DFT results

Task: estimate the PBE result for AuPSn₂O₆ (Pmm2).
Answer: volume per atom 13.4 Å3/atom

Task: estimate the GFN1-xTB (tight binding) result for In₅P₄As (I4̄).
Answer: volume per atom 26.9 Å3/atom

Task: estimate the PET-OMat-S (machine-learned potential) result for PtCo₃Sn₂Si₂ (Pm).
Answer: volume per atom 15.4 Å3/atom

Task: estimate the MACE-MPA-0 (machine-learned potential) result for polar orthorhombic HfO₂ (Pca2₁).
Answer: volume per atom 11.2 Å3/atom
As measured, HfO2 (P21/c) has a volume of 11.53 Å³/atom (diffraction).